First-principles data

Ba2CaWO6 in I4/m, no. 87
functional: DFT-LDA
calculated energy band gap: 2.84 eV
experiment: optical gap = 3.6 eV (at room temperature, from the onset of optical absorption)

SnPbO2 in Cmc21, +4.5% biaxial strain in the (001) plane
functional: rev-vdW-DF2
longest Pb–X distance (X = first-shell neighbor): 2.607 Å
ε_⊥ (normal to the (001) plane): -3.871 %